First-principles data

In the lab, Ag3Sn (Pmmn) shows a = 4.78, b = 5.968, c = 5.184 Å (diffraction, on the paper's own axes). In the lab, unstrained Ag3Sn (Cu3Ti type (oP8), Pmmn) shows a density of 9.93 g/cm³. Calculations on ε-Ag₃Sn (space group Pmmn, No. 59) (-0.8% uniaxial strain along [001]) with DFT-PBE yield a lattice constant a of 4.897 Å, a lattice constant b of 6.119 Å, a lattice constant c of 5.177 Å, a density of 9.469 g/cm³, a mean distance to the nearest neighbour of 2.969 Å and a shortest distance from Sn to its first shell of neighbours of 2.985 Å.

With DFT-PBE, we obtain for Ga₂Al₂GeO₈ (space group C2/m, No. 12) (-1.2% uniaxial strain along [001]) a lattice constant a of 12.22 Å, a lattice constant b of 3.012 Å, a lattice constant c of 9.268 Å, a density of 4.638 g/cm³, a mean distance to the nearest neighbour of 1.823 Å and a shortest distance from O to its first shell of neighbours of 1.766 Å.